PBEsol run on CdCu3O4 in Pm, No. 6, at p = 5 GPa finished: density of states at the Fermi level = 0.581 states/eV per atom
RPBE+D3 run on rock-salt RbF in Fm-3m finished: volume = 26 Å³ per atom [experimental value: volume 22.43 Å³/atom (diffraction)]
PBEsol run on In4GaSb2As3 in R3m, No. 160 finished: energy of formation = -0.1 eV per atom
PBEsol run on orthorhombic NaH2N finished: mean electron mass = 0.43 electron masses
PBE run on Sn4SiGeAs8 in Pm, No. 6 finished: energy of formation = 0.2 eV per atom
LDA run on Ti2PdAg in Pmm2 (remark: doubtful) finished: net moment = 0.0 μB per atom
PET-MAD-S 1.6 (machine-learned potential) run on WMoGe2Si2 in Amm2, No. 38, biaxially strained by +1% in the (001) plane, cell otherwise fixed finished: energy relative to the unstrained cell = 3.907 meV/atom, mean in-plane stress, positive in tension = 4.343 GPa
PBE run on Cd4SbB3O10 in Cm, No. 8, ε_biax = -3% in the (010) plane finished: lattice constant a = 7.792 Å, lattice constant b = 16.63 Å, lattice constant c = 3.466 Å, density = 5.742 g/cm³, mean distance to the nearest neighbour = 1.647 Å, shortest distance from O to its first shell of neighbours = 1.379 Å
PBE run on InAlPSb in P3m1, No. 156, ε_biax = -2.4% in the (10-10) plane finished: density of states within about 0.2 eV of the Fermi level = 0.079 states/eV per atom, energy relative to the unstrained cell = 10.29 meV/atom, mean in-plane stress, positive in tension = -2.510 GPa
PBEsol run on Ti4Co5Ni in P4/mmm, No. 123, biaxially strained by +1% in the (110) plane, cell otherwise fixed (remark: doubtful) finished: density of states within about 0.2 eV of the Fermi level = 1.173 states/eV per atom, largest spin moment on one atom = 0.558 μB, energy relative to the unstrained cell = 3.500 meV/atom
LDA run on molybdenum trisulfide (MoS3), ultrathin sheet finished: electron affinity = 5.4 eV
HSE06 run on ScInGa2O6 in R3, No. 146 finished: calculated band gap = 4.5 eV
HSE06@PBE run on ordered In0.5Al0.5N in Pmn2_1, No. 31 finished: calculated smallest direct gap = 2.176 eV [experimental value: In0.5Al0.5N (alloy, wurtzite, P63mc): optical gap 2.56 eV (film, sputtered on sapphire, degenerate n-type 10^20-10^21 cm-3, Burstein-Moss shifted)]
GFN1-xTB (tight binding) run on GeSi2 in I-4m2, No. 119, ε_biax = +0.5% in the (001) plane (remark: without LO-TO splitting) finished: top optical phonon = 429 cm⁻¹
PBE run on Hf2ZrTiSe8 in I-4, No. 82 (remark: doubtful: it includes the strain energy of another functional's geometry) finished: energy of formation = -1.0 eV per atom
PBE+D3(BJ) run on MoReSn2S8 in P3m1, No. 156, ε_[11-20] = -2.4%, uniaxial finished: lattice constant a = 3.401 Å, lattice constant c = 23.61 Å, density = 5.550 g/cm³, mean distance to the nearest neighbour = 2.479 Å, shortest distance from Re to its first shell of neighbours = 2.406 Å, longest distance from Re to its first shell of neighbours = 2.421 Å